Computed values

With PET-OMAD-S (machine-learned potential), we obtain for chalcopyrite CuAlS2 (I-42d) (+3% biaxial strain in the (110) plane, other dimensions held) (remark: without LO-TO splitting) a highest optical phonon frequency at Γ of 397 cm-1. In the lab, unstrained CuAlS2 (I-42d) shows a highest zone-centre phonon of 446 cm⁻¹ (single crystal, 300 K, Raman scattering).
Calculations on CdZnSSe (P3m1) with r²SCAN yield a lowest zone-centre optic mode frequency (negative when imaginary) of 25.90 cm-1, an ε_∞ (isotropic average) of 5.868 and a directionally averaged long-wavelength refractive index of 2.422.
With r²SCAN, we obtain for Y6Co4NiPd (I4/mmm) (+2.4% strain along the [100] axis, no transverse cell relaxation) (remark: without LO-TO splitting) a highest optical phonon frequency at Γ of 188 cm-1.
Calculations on Ta2CrIr (P4/mmm) with r²SCAN+SOC yield a density of states within about 0.2 eV of the Fermi energy of 0.650 states/eV per atom.